Calculated properties

r2SCAN meta-GGA run on ordered Mg₀.₂₅Zn₀.₇₅Te in Amm2 finished: lattice constant a = 4.377 angstrom, cell parameter along the b axis = 8.780 angstrom, unit-cell edge length c = 12.43 angstrom
r2SCAN meta-GGA run on V3Cr5 in Im-3m finished: lattice constant a = 5.755 angstrom
r2SCAN meta-GGA run on Ba₂GaSe in Cmcm finished: lattice constant a = 4.775 angstrom, cell parameter along the b axis = 27.44 angstrom, unit-cell edge length c = 4.540 angstrom, density ρ = 4.728 g cm⁻³, mean nearest-neighbour distance = 3.141 angstrom, separation of the closest pair of atoms = 2.652 angstrom
HSE06 hybrid DFT run on Cs2Sr2PAs in P4mm finished: lattice constant a = 5.432 angstrom, unit-cell edge length c = 8.211 angstrom
r2SCAN meta-GGA run on AgIn3P2Se2 in P-4m2, Tl substituting for In (next to 4 P), 1 in 12 finished: lattice constant a = 4.203 angstrom, unit-cell edge length c = 12.23 angstrom, average bond length at the dopant site (4 nearest neighbors) = 2.609 angstrom, lattice volume change on a per-atom basis = 0.443 %
r2SCAN meta-GGA run on HAlSO5 in C2/c finished: lattice constant a = 7.116 angstrom, cell parameter along the b axis = 7.056 angstrom, unit-cell edge length c = 7.016 angstrom; vs expt.: a = 7.111, b = 7.031, c = 7.009 Å (single crystal, single-crystal X-ray diffraction, on the paper's own axes)
DFT (PBEsol) run on TaIrCo₄ in F-43m, substitutional zinc impurity at the cobalt site, sublattice concentration 1/16 finished: lattice constant a = 6.598 angstrom, average bond length at the dopant site (6 nearest neighbors) = 2.360 angstrom, lattice volume change on a per-atom basis = 0.611 %
r2SCAN meta-GGA run on ZrNbO4 in I41md finished: lattice constant a = 6.830 angstrom, unit-cell edge length c = 6.364 angstrom, density ρ = 5.551 g cm⁻³, mean nearest-neighbour distance = 2.039 angstrom, separation of the closest pair of atoms = 2.007 angstrom
DFT (PBEsol) run on Fe5Pt4Pd in C2/m finished: lattice constant a = 13.60 angstrom, cell parameter along the b axis = 3.798 angstrom, unit-cell edge length c = 5.307 angstrom
r2SCAN meta-GGA run on YFePdSi₂ in I-4m2 finished: lattice constant a = 3.981 angstrom, unit-cell edge length c = 9.925 angstrom
r2SCAN meta-GGA run on KAgSe in P4/nmm, Cd substituting for Ag, 1 in 8 finished: lattice constant a = 4.516 angstrom, unit-cell edge length c = 7.860 angstrom, average bond length at the dopant site (4 nearest neighbors) = 2.784 angstrom, lattice volume change on a per-atom basis = 2.540 %
r2SCAN+D3(BJ) run on Pt3TeSSe4 in P3m1, Bi substituting for Se (site 4 of 4), 1 in 16 finished: lattice constant a = 3.780 angstrom, unit-cell edge length c = 15.37 angstrom, average bond length at the dopant site (3 nearest neighbors) = 2.738 angstrom, lattice volume change on a per-atom basis = -0.148 %
r2SCAN meta-GGA run on Y₈Ge₃TeSe₄ in R-3m, substitutional sulfur impurity at the selenium site (site 1 of 2), sublattice concentration 1/8 finished: lattice constant a = 8.315 angstrom, unit-cell edge length c = 20.26 angstrom, average bond length at the dopant site (6 nearest neighbors) = 2.815 angstrom, lattice volume change on a per-atom basis = -0.768 %
r2SCAN meta-GGA run on NaBC in P6₃/mmc, substitutional germanium impurity at the boron site, sublattice concentration 1/18 finished: lattice constant a = 2.839 angstrom, unit-cell edge length c = 8.394 angstrom, average bond length at the dopant site (3 nearest neighbors) = 1.852 angstrom, lattice volume change on a per-atom basis = 3.321 %
r2SCAN meta-GGA run on ordered Rb₀.₄Na₀.₆Br in C2/m finished: lattice constant a = 15.76 angstrom, cell parameter along the b axis = 4.490 angstrom, unit-cell edge length c = 11.29 angstrom
r2SCAN meta-GGA run on Ni₂B in I4/mcm, substitutional hafnium impurity at the nickel site, sublattice concentration 1/16 finished: lattice constant a = 5.010 angstrom, unit-cell edge length c = 4.298 angstrom, average bond length at the dopant site (15 nearest neighbors) = 2.559 angstrom, lattice volume change on a per-atom basis = 5.412 %
r2SCAN meta-GGA run on K₃Sb₂ in C2/c, substitutional calcium impurity at the potassium site (14-fold site), sublattice concentration 1/18 finished: lattice constant a = 9.131 angstrom, cell parameter along the b axis = 9.556 angstrom, unit-cell edge length c = 9.103 angstrom, average bond length at the dopant site (14 nearest neighbors) = 3.924 angstrom, lattice volume change on a per-atom basis = -2.478 %
HSE06 hybrid DFT run on CaTiO₃ in R-3, substitutional sulfur impurity at the oxygen site, sublattice concentration 1/24 finished: lattice constant a = 5.298 angstrom, unit-cell edge length c = 15.26 angstrom, mean separation between the doped site and its nearest neighbour (NN) = 2.279 angstrom, lattice volume change on a per-atom basis = 3.131 %
r2SCAN meta-GGA run on Zr₃AlC₂ MAX phase, substitutional selenium impurity at the carbon site, sublattice concentration 1/12 finished: lattice constant a = 3.375 angstrom, unit-cell edge length c = 19.91 angstrom, average bond length at the dopant site (6 nearest neighbors) = 2.544 angstrom, lattice volume change on a per-atom basis = 2.268 %
DFT (PBEsol) run on Ga3As2Sb in P21, In substituting for Ga (site 1 of 3), 1 in 12 finished: lattice constant a = 4.120 angstrom, cell parameter along the b axis = 6.803 angstrom, unit-cell edge length c = 10.90 angstrom, average bond length at the dopant site (4 nearest neighbors) = 2.617 angstrom, lattice volume change on a per-atom basis = 1.869 %
r2SCAN meta-GGA run on GaAl₅N₅As in Cm finished: lattice constant a = 11.93 angstrom, cell parameter along the b axis = 3.269 angstrom, unit-cell edge length c = 7.795 angstrom, density ρ = 3.970 g cm⁻³, mean nearest-neighbour distance = 1.937 angstrom, average nearest-neighbor distance around Ga (CN = 4) = 2.047 angstrom
HSE06 hybrid DFT run on SnGeSiO6 in P312 finished: lattice constant a = 4.753 angstrom, unit-cell edge length c = 4.397 angstrom, density ρ = 6.088 g cm⁻³, mean nearest-neighbour distance = 1.824 angstrom, separation of the closest pair of atoms = 1.781 angstrom
r2SCAN meta-GGA run on LiNbO3-type ZnGeO₃ finished: lattice constant a = 5.016 angstrom, unit-cell edge length c = 13.05 angstrom
r2SCAN meta-GGA run on ilmenite NiTiO₃, substitutional molybdenum impurity at the titanium site, 12.5% Mo doping (remark: not the ground state; doubtful) finished: lattice constant a = 5.030 angstrom, unit-cell edge length c = 13.78 angstrom, average bond length at the dopant site (6 nearest neighbors) = 2.015 angstrom, lattice volume change on a per-atom basis = 0.611 %
r2SCAN meta-GGA run on La₃Rh₂Pt₇ in C2/m finished: lattice constant a = 9.422 angstrom, cell parameter along the b axis = 5.440 angstrom, unit-cell edge length c = 9.451 angstrom
r2SCAN meta-GGA run on HfPd₆Ag in P4/mmm, substitutional gold impurity at the palladium site (next to 4 Ag and 8 Pd), sublattice concentration 1/24 finished: lattice constant a = 3.977 angstrom, unit-cell edge length c = 7.970 angstrom, average bond length at the dopant site (12 nearest neighbors) = 2.848 angstrom, lattice volume change on a per-atom basis = 0.499 %
r2SCAN+D3(BJ) run on Hf₃TaS₂Se₆ in P2/m finished: lattice constant a = 8.797 angstrom, cell parameter along the b axis = 3.643 angstrom, unit-cell edge length c = 8.847 angstrom, density ρ = 7.350 g cm⁻³, mean nearest-neighbour distance = 2.582 angstrom, conventional unit cell angle β = 91.59 °
r2SCAN meta-GGA run on GaAlNSb in Cc finished: lattice constant a = 7.501 angstrom, cell parameter along the b axis = 7.493 angstrom, unit-cell edge length c = 6.283 angstrom
r2SCAN meta-GGA run on CoNi7 in Fm-3m, Cu substituting for Ni (next to 12 Ni), 1 in 28 finished: lattice constant a = 6.975 angstrom, average bond length at the dopant site (12 nearest neighbors) = 2.482 angstrom, lattice volume change on a per-atom basis = 0.257 %
HSE06 hybrid DFT run on Bi₂SSeI₂, substitutional tellurium impurity at the iodine site (site 2 of 2) in a sheet, sublattice concentration 1/12 finished: lattice constant a = 4.235 angstrom, cell parameter along the b axis = 7.426 angstrom, thickness d from the bottommost to the topmost atom = 4.029 angstrom, average bond length at the dopant site (3 nearest neighbors) = 3.116 angstrom, per-atom area change ΔA/A0 = -0.177 %
DFT (PBEsol) run on orthorhombic CaZrO3 in Pnma, S substituting for O (4-fold site), 1 in 24 finished: lattice constant a = 5.723 angstrom, cell parameter along the b axis = 8.219 angstrom, unit-cell edge length c = 5.593 angstrom, average bond length at the dopant site (4 nearest neighbors) = 2.546 angstrom, lattice volume change on a per-atom basis = 3.111 %
DFT (PBEsol) run on BaMn2Bi2 in I4/mmm (remark: not the ground state) finished: lattice constant a = 4.536 angstrom, unit-cell edge length c = 13.23 angstrom, density ρ = 8.113 g cm⁻³, mean nearest-neighbour distance = 2.937 angstrom, separation of the closest pair of atoms = 2.760 angstrom; vs expt.: a = 4.49, c = 14.687 Å (ThCr2Si2-type tetragonal, 300 K, powder XRD)